Calculated properties

Compound & Symmetry & System & Functional & Remark & me* [m₀] & measured \\
\hline
hexagonal diamond Si & P63/mmc & +1.5% biaxial strain in the (0001) plane & DFT (PBEsol) & doubtful: the gap is so narrow that the bands may be inverted & 0.27 & unstrained Si (Fd-3m): electron mass = 0.26 mₑ (a conductivity mass) \\
defect chalcopyrite Al2ZnSe4 & - & uniaxial strain ∥ [001]: -1% & DFT-LDA & - & 0.17 & - \\
Cs2ZnBr4 & Pnma & +1% uniaxial strain along [010] & r2SCAN meta-GGA & - & 0.38 & - \\
KCsS & F-43m & - & DFT-LDA & - & 0.34 & - \\
InAgCa2O4 & P4/mmm & - & PW91 & - & 0.35 & - \\
Li6NAs & P-6m2 & - & SCAN & - & 0.31 & - \\
AlGa2ScO6 & P-6m2 & - & r2SCAN meta-GGA & - & 0.30 & - \\
LiBiSn2O6 & R3 & at 8 GPa & SCAN & - & 0.78 & - \\
beta-GaS & P6_3/mmc & - & PBE+D3(BJ) & doubtful & 0.58 & - \\
ordered Sc0.75In0.125Al0.125N & Pmmm & - & DFT (PBEsol) & - & 0.25 & - \\
3R-MoSSe & R3m & +2% uniaxial strain along [11-20], other dimensions held & r2SCAN meta-GGA & doubtful & 0.64 & - \\
zinc-blende InP & F-43m & (001) plane strained biaxially by -1.2% & DFT-LDA & - & 0.04 & unstrained InP (zincblende, F-43m): electron mass = 0.077 m_e (300 K) \\
Ti2PbCaO6 & I4mm & - & PBE+U & doubtful & 1.03 & - \\
ordered PbHf0.5Ti0.5O3 & Pmm2 & - & DFT (PBE) & doubtful & 1.10 & - \\
ordered Ge0.5Si0.5C & P-4m2 & - & DFT (PBE) & - & 0.31 & - \\
AlGaO3 & R3m & (11-20) plane strained biaxially by +1.6% & DFT (PBEsol) & - & 0.28 & - \\
ordered Al0.25Ga0.75N & P3m1 & - & DFT (PBE) & - & 0.21 & - \\
Sn2HfSiO8 & Pmmm & (001) plane strained biaxially by -1% & r2SCAN meta-GGA & - & 0.33 & - \\
SnPb2Se2Te & P3m1 & - & r2SCAN meta-GGA & - & 0.14 & - \\
ordered Ga0.25Al0.75N & P-43m & (001) plane strained biaxially by -0.8% & PBE+D3 & - & 0.42 & - \\
In3BN4 & P3m1 & - & DFT-LDA & - & 0.07 & - \\
BiSbSe3 & - & 2D sheet, under an in-plane biaxial strain of +1.5% & DFT (PBEsol) & - & 0.11 & - \\
Zn6S2SeTe3 & Cm & - & DFT-LDA & - & 0.12 & - \\
ordered Cd0.5Hg0.5I2 & P-4m2 & - & vdW-DF & - & 0.29 & - \\
cubic CaZrO3 & Pm-3m & - & DFT (PBE) & - & 0.52 & - \\
ScBi2SbSe2Te4 & - & 2D sheet & GLLB-SC & doubtful & 0.31 & - \\
Cr3WO12 & Pm & - & rev-vdW-DF2 & - & 1.75 & - \\
ordered LiTa0.5Nb0.5O3 & R-3 & uniaxial strain ∥ [1-100]: +2% & SCAN & doubtful & 0.64 & - \\
Rb2GeSe3 & C2/m & (001) plane strained biaxially by +1.5% & DFT-LDA & - & 0.88 & - \\
GaAlN2 & Cm & -1% biaxial strain in the (001) plane & DFT (PBE) & - & 0.24 & - \\
Sr2TiSnO6 & I4/m & +1% uniaxial strain along [001] & DFT (PBE) & - & 0.57 & - \\
ZnPb2STe2 & P3m1 & - & DFT (PBE) & doubtful & 0.64 & - \\